SnGeSSe3 in P3m1
functional: PBE+D3(BJ)
cell parameter a: 3.679 Å
c lattice constant: 11.82 Å

ZrGeSi in F222, (110) surface, 6.6 Å film
functional: r²SCAN
remark: doubtful: it includes the strain energy of another functional's geometry
E_surf: 1.87 J/m²

Janus PtSSe, atomically thin sheet, 1 layer
functional: DFT-LDA
remark: doubtful
EA: 4.99 eV

Bi2Te3 in R-3m, sheet, 1 layer
functional: vdW-DF-C09
ionisation energy: 5.43 eV
experiment: Bi2Te3 (R-3m): ionisation energy 5.3 eV (photoemission threshold)

zinc-blende InP(110) surface, 12.5 Å film
functional: PET-OMat-S (machine-learned potential)
E_surf: 0.58 J/m²
experiment: surface energy 0.86 J/m² (single crystal, (110) face, indentation bend fracture)

GePbSi8Sn2 in Cm, No. 8
functional: MACE-MPA-0 (machine-learned potential)
formation energy: 0.17 eV/atom

GePd3Si2W3 in P-6, No. 174
functional: r²SCAN
remark: doubtful: it includes the strain energy of another functional's geometry
ΔH_mix relative to WPdGe (P-62m) and WPdSi (P-62m): -2.316 meV atom⁻¹

B2 NiAl in Pm-3m, (110) surface, 10.2 Å film
functional: GGA-PBE
E_surf: 1.56 J/m²

Hf2TaTiSi8 in Pm
functional: GGA-PBEsol
computed E_gap: 0.00 eV

CaF6MgRb2 in Fm-3m, No. 225
functional: GGA-PBE
orientationally averaged electronic relative permittivity εr,∞: 2.161
n_avg (long-wavelength limit, mean over directions): 1.470
Δn (ne − no): 0.000

Al2As2Ga3Sb3 in Cm, No. 8, neutral missing Ga atom (v_Ga) (next to 1 As and 3 Sb), 30-atom cell
functional: PBE+D3(BJ)
computed E_gap (HOMO-LUMO): 0.000 eV

C14 Laves phase CaLi2
functional: r²SCAN
average DOS within approximately ±0.4 eV of the Fermi level: 0.647 states/eV per atom

Al3In3WO12 in R3
functional: TPSS
computed E_gap: 2.95 eV

AsIn3Sb2(010) surface in Imm2, No. 44, 6.9 Å film
functional: GGA-PBE
mean nearest-neighbor separation: 2.761 Å
height difference between the highest and lowest nuclei in the film: 5.148 Å
shortest interatomic distance d_min: 2.696 Å

AuS2Sb in P4mm, No. 99, atomically thin sheet, 2 layers
functional: PBE+D3(BJ)
average DOS within approximately ±0.2 eV of the Fermi level: 0.284 states/eV per atom

Nowotny–Juza LiNZn(110) surface, 5.2 Å film
functional: GGA-PBE
mean nearest-neighbor separation: 2.060 Å
height difference between the highest and lowest nuclei in the film: 3.971 Å
shortest interatomic distance d_min: 1.989 Å

GeO4Sn, (001) surface slab, about 8 Å thick ({101} on the underlying tetragonal axes), with Se for the outermost O
functional: LAK
EA: 5.09 eV

orthorhombic CaH2, Cu at the Ca position (Cu_Ca), 1 in 8
functional: GGA-PBE
net spin magnetisation per cell: 0.907 Bohr magnetons
maximum local spin moment: 0.288 Bohr magnetons

CrNbS4 in Cm, No. 8, atomically thin sheet, 1 layer
functional: GGA-PBE
average DOS within approximately ±0.2 eV of the Fermi level: 0.352 states/eV per atom
spin polarization ratio near the Fermi energy: -84.18 %
maximum local spin moment: 1.053 Bohr magnetons

BN in P-6m2, No. 187, atomically thin sheet, 1 layer
functional: HSE
computed minimum direct band gap: 6.075 eV
experiment: BN (hexagonal (h-BN), P63/mmc): smallest direct gap 6.4 eV (film, 300 K, photocurrent spectroscopy)

Al2C2NbTi3 in P3m1, No. 156
functional: GGA-PBEsol
average DOS within approximately ±0.4 eV of the Fermi level: 0.384 states/eV per atom

corundum-type In2O3 in R-3c
functional: GGA-PBE
cell parameter a: 5.581 Å
c lattice constant: 14.77 Å
experiment: a = 5.487, c = 14.51 Å (α, corundum)

alpha-GeTe in R3m, (11-20) surface, 12.7 Å film
functional: HSE06@PBE
ionisation energy: 4.98 eV

BaAl4 in I4/mmm, (100) surface, 13.6 Å film
functional: WC
workfunction: 3.08 eV

S3SeSnZr in P3m1, No. 156, neutral missing S atom (v_S) (site 2 of 3), 24-atom cell
functional: B3LYP
computed max. energy gap near EF: 1.645 eV
computed E_gap (HOMO-LUMO): 1.645 eV

Ir3Pt in Cmmm, Ag substituting for Pt, 1 in 8
functional: MACE-MPA-0 (machine-learned potential)
ΔE_sub: 1.18 eV

GeSe4Sn in P2/m, No. 10, atomically thin sheet, 2 layers
functional: PBE+D3(BJ)
cleaving energy: 0.39 J/m²

pyrophanite (MnTiO3) in R-3, In substituting for Ti, 1 in 8
functional: GGA-PBE
ΔE_sub: 5.11 eV

MgTe2Zn(11-20) surface in R3m, No. 160, 6.6 Å film
functional: SevenNet-0 (machine-learned potential)
E_surf: 0.28 J/m²

N2SiZn in P3m1, No. 156, neutral antisite Zn on the Si sublattice (Zn_Si), 36-atom cell, from the pure elements
functional: PET-OMat-S (machine-learned potential)
defect formation enthalpy ΔHf: 1.87 eV

AlInS3(11-20) surface in R3c, No. 161, 12.7 Å film
functional: GGA-PBE
mean nearest-neighbor separation: 2.377 Å
height difference between the highest and lowest nuclei in the film: 12.47 Å
shortest interatomic distance d_min: 2.233 Å

B3P2Sb(11-20) surface in P3m1, No. 156, 5.1 Å film
functional: DFT-LDA
workfunction: 5.43 eV